[DFT-HSE06] antifluorite Mg2Ge [Fm-3m]: static dielectric constant κ = 21 [experimental value: static permittivity = 21.7]
[vdW-DF3-opt2] γ-CuI [F-43m]: lattice parameter a = 6.019 Å [experimental value: a = 6.04 Å (zincblende (B3), 298 K)]
[rVV10] lithium oxide [Fm-3m]: bulk modulus B = 82 GPa [experimental value: bulk modulus = 82 GPa (300 K, from elastic constants by inelastic neutron scattering)]
[RPBE] pyrite FeS2 [Pa-3]: speed of sound for longitudinal waves = 7.97 km s⁻¹, v_T = 5.09 km s⁻¹, Debye temperature θ_D = 696 K [experimental value: longitudinal speed of sound = 8.021 km/s (pyrite), transverse speed of sound = 5.006 km/s (295 K, Voigt-Reuss-Hill average of measured elastic constants), Debye temperature = 637 K]